When CoAgAl2 (P4/mmm, tetragonal) is calculated with DFT-PBEsol, the magnetic moment is 0.13 μB per atom.

We ran DFT-PBE on L12 CuPt3 (Pm-3m, cubic) and found that its density ρ is 18.24 g cm⁻³, its mean nearest-neighbour (NN) spacing is 2.754 Å, its a-axis lattice constant is 3.894 Å, its average nearest-neighbor distance around Pt (CN = 12) is 2.754 Å and its average nearest-neighbor distance around Cu (CN = 12) is 2.754 Å.

We ran SevenNet-l3i5+D3(BJ) (machine-learned potential) on ordered CuIn0.5Al0.5O2 (C2/m, monoclinic) and found that its formation energy is -1.57 eV atom⁻¹.

We ran DFT-PBEsol on Hg incorporated on the Ga sublattice in a sheet of ordered Al0.5Ga0.5Cl3 (1 of 4 replaced) and found that its total magnetization of the cell is 1 μB and its maximum site-projected spin moment is 0.115 μB.

We ran DFT-PBEsol on NaLiGeTeO6 (R3, rhombohedral) and found that its isotropic shear modulus μ (Hill approximation) is 34.31 GPa, its E_VRH is 84.20 GPa, its stiffness matrix element C11 is 231.5 GPa, its stiffness matrix element C12 is 91.77 GPa, its stiffness matrix element C13 is 8.50 GPa and its stiffness matrix element C33 is 26.12 GPa.

When a neutral interstitial Li atom in NaFeF3 (Cmcm, orthorhombic) (30-site supercell) is calculated with DFT-PBE, the largest host-atom relaxation distance is 0.191 Å.

We ran revTPSS on a (11-20)-oriented surface of Cd2PI (P3m1, trigonal) (10.9 Å thick) and found that its calculated direct gap E_g,dir is 1.179 eV.

When a (11-20)-oriented surface of ordered In0.6Ga0.4P0.8As0.2 (R3m, rhombohedral) (4.1 Å thick) is calculated with DFT-PBE, the mean nearest-neighbour (NN) spacing is 2.413 Å, the distance between the top and bottom atomic planes of the slab is 2.651 Å and the minimum nearest-neighbour distance is 2.312 Å.

When ordered TaW0.5Mo0.5S4 (P1, triclinic) is calculated with PBE+D3(BJ) (remark: doubtful), the average DOS within approximately ±0.4 eV of the Fermi level is 0.412 states/eV per atom.

When a (0 0 1)-oriented surface of fcc Zr (11.2 Å thick) is calculated with DFT (r2SCAN), the workfunction is 3.83 eV. In experiments on Zr (P63/mmc), the work function is 4.05 eV (photoelectric measurement).

We ran PBE+D3(BJ) on TaSnS4 (P2/m) and found that its average DOS within approximately ±0.2 eV of the Fermi level is 0.407 states/eV per atom, its isotropic shear modulus μ (Hill approximation) is 26.07 GPa and its E_VRH is 63.59 GPa.

When As incorporated on the Te sublattice (6-fold site) in InSbSeTe2 (R3m, rhombohedral) (1 of 14 replaced) is calculated with PBE+D3 (remark: doubtful: it includes the strain energy of another functional's geometry), the substitution energy is 1.02 eV.

We ran DFT (LDA) on Cu on a lattice site in fcc Pt (1 of 27 replaced) and found that its average DOS within approximately ±0.4 eV of the Fermi level is 1.464 states/eV per atom.

We ran DFT (r2SCAN) on a 2D slab of HfSSe (P3m1, trigonal) (1L) and found that its calculated band gap is 1.06 eV.

When a 2D slab of NbWReS6 is calculated with DFT-PBE, the electron affinity is 4.43 eV.

When wurtzite CdS (P63mc, hexagonal) is calculated with PBE0@PBE, the calculated band gap is 2.87 eV. In the lab, it shows a band gap of 2.42 eV (bulk).

When a (1 0 0)-oriented surface of ferroelectric orthorhombic HfO2 (10.5 Å thick) is calculated with DFT-PBE, the VBM depth below vacuum is 7.02 eV.

When a (1 0 0)-oriented surface of ordered AlP0.2As0.8 (I-4, tetragonal) (8.9 Å thick) is calculated with DFT-PBEsol, the VBM depth below vacuum is 4.82 eV.

When a neutral Ge vacancy in WGeSi (I4mm) (27-atom cell, from the pure elements) is calculated with DFT-PBE, the ΔE_f is 1.74 eV.

We ran DFT-PBEsol on CuAu-ordered In0.5Ga0.5Sb (remark: doubtful: the k-mesh, or the interpolation on it, may be too coarse) and found that its isotropic shear modulus μ (Hill approximation) is 19.28 GPa, its E_VRH is 50.85 GPa, its Poisson's ratio (Voigt–Reuss–Hill average) is 0.319, its polycrystalline P-wave velocity is 3.589 km s⁻¹, its speed of sound (shear waves, polycrystal) is 1.850 km s⁻¹ and its elastic-constant Debye temperature T_D is 195.2 K.

We ran PBE+D2 on a 2D slab of O1-NiO2 (1L) and found that its energy of cleavage is 0.35 J/m2.

We ran HSE06+D3(BJ) on a (1 1 0)-oriented surface of rock-salt SrTe (Fm-3m, cubic) (9.4 Å thick) and found that its calculated band gap is 2.47 eV. In the lab, bulk SrTe (Fm-3m) shows a smallest direct gap of 3.6 eV (optical spectroscopy).

When Ti incorporated on the Ga sublattice (site 1 of 2) in GaAl2N3 (Pm, monoclinic) (1 of 4 replaced) is calculated with MACE-MPA-0 (machine-learned potential), the substitution energy is -1.55 eV.

We ran DFT (r2SCAN) on the (110) surface of MnNiAl2 (P4/mmm) (9.9 Å film) and found that its magnetic moment is 0.78 μB per atom.

We ran DFT-PBEsol on a neutral O vacancy (site 4 of 6) in MgZn2O3 (P3m1) (36-atom cell) and found that its mean radial displacement of the defect's first coordination shell (positive outward) is -0.227 Å and its largest host-atom relaxation distance is 0.319 Å.

We ran LAK on a (11-20)-oriented surface of ordered Ga0.5Al0.5P (R3m, rhombohedral) (5.8 Å thick) and found that its electron affinity is 4.91 eV.

When Bi incorporated on the Se sublattice (site 2 of 5) in ordered HfSnS1.5Se2.5 (Pm, monoclinic) (1 of 10 replaced) is calculated with r2SCAN+D3(BJ), the a-axis lattice constant is 6.557 Å, the cell parameter along the b axis is 3.718 Å, the lattice parameter c is 12.57 Å, the average distance from the dopant site to its 3 nearest neighbors is 3.087 Å and the lattice volume change on a per-atom basis is 2.845 %.

When a 2D slab of InSbSe3 is calculated with DFT (LDA), the workfunction is 5.51 eV.

We ran DFT (r2SCAN) on W incorporated on the Ta sublattice in VTaC2 (R-3m, rhombohedral) (1 of 7 replaced) (remark: doubtful: it includes the strain energy of another functional's geometry) and found that its substitution energy is 1.70 eV.

We ran DFT-PBEsol on ordered Na0.5Li0.5O2 (P2/m, monoclinic) and found that its a-axis lattice constant is 3.997 Å, its cell parameter along the b axis is 3.307 Å, its lattice parameter c is 4.892 Å, its density ρ is 2.412 g cm⁻³, its mean nearest-neighbour (NN) spacing is 1.616 Å and its angle between the a and c axes of the conventional cell is 90.53 degrees.

When a (1 0 0)-oriented surface of ordered PtGe0.5Si0.5 (Pmma, orthorhombic) (4.9 Å thick) is calculated with DFT (r2SCAN), the workfunction is 4.82 eV.

We ran HSE06@PBE on a (1 0 1)-oriented surface of ordered Ba0.5Sr0.5Cl2 (P4/mmm, tetragonal) (8.2 Å thick) and found that its calculated band gap is 6.50 eV.